- NdPtSn (P-62m): DFT (PBE) ρ 10.90 g/cc, mean nearest-neighbor separation 2.938 angstrom, unit cell dimension a 7.629 angstrom, c lattice constant 4.153 angstrom, mean distance d_avg of the 11 nearest atoms from the Nd site 3.263 angstrom; vs experiment: a = 7.535, c = 4.106 Å (Guinier X-ray powder diffraction)
- FeNaNb₂O₆ (P4/mmm): DFT (PBEsol) magnetic moment per atom 0.33 μ_B/atom
- ReMn5Pt2 (P4/mmm): DFT (PBEsol) magnetic moment per atom 0.42 μ_B/atom
- Pb5SSeTe3 (I4mm), +0.8% uniaxial strain along [001]: PET-MAD-S 1.6 (machine-learned potential) average volume per atom 32.7 A^3/atom
- AgCoF₆Fe (P4₂nm): DFT (r2SCAN) largest on-site spin moment 4.240 Bohr magnetons
- 2H-NbS₂ (P6₃/mmc), at 2 gigapascals: rev-vdW-DF2 lowest Γ-point phonon frequency excluding acoustic modes (imaginary reported as negative) 27.70 cm^-1
- cubic OV, (110) plane strained biaxially by -1.5%: DFT (LDA) calculated E_gap 0.00 eV
- GaP, 2D slab: hybrid DFT (HSE06) calculated E_gap 2.24 eV
- BC₂GaHg₂ (P-6m2): DFT (PBEsol) calculated E_gap 0.00 eV
- InO₃Sc (R3c), (10-10) plane strained biaxially by -0.5%: DFT (PBEsol) strain energy 0.485 meV per atom, average of the two in-plane principal stresses (tension taken as positive) -1.268 GPa
- tetragonal BiLaOS₂, uniaxial strain ∥ [110]: +1.5%, transverse dimensions constant: PBE+D3(BJ) mean nearest-neighbor separation 2.524 angstrom, shortest S nearest-neighbour distance 2.503 angstrom, longest S–neighbour distance in the first coordination sphere 2.901 angstrom
- GeSSe, 2D slab, biaxial in-plane strain ε = +0.8%: DFT (r2SCAN) (remark: doubtful) conduction band minimum below the vacuum level 5.61 eV
- GaLiO₂ (Fd-3m): DFT (PBE) (remark: doubtful: it includes the strain energy of another functional's geometry) heat of formation -1.94 eV/atom
- wurtzite AlP, (11-20) plane strained biaxially by -1.2%: GFN1-xTB (tight binding) average volume per atom 21.2 A^3/atom
- CoFeSi₄ (R-3m), +2.4% (0001) biaxial strain, out-of-plane dimension fixed: DFT (PBEsol) mean nearest-neighbor separation 2.343 angstrom, shortest Si nearest-neighbour distance 2.342 angstrom, longest Si–neighbour distance in the first coordination sphere 2.354 angstrom
- O₆Si₂Sn (C2): DFT (r2SCAN) conduction-band effective mass 0.58 m0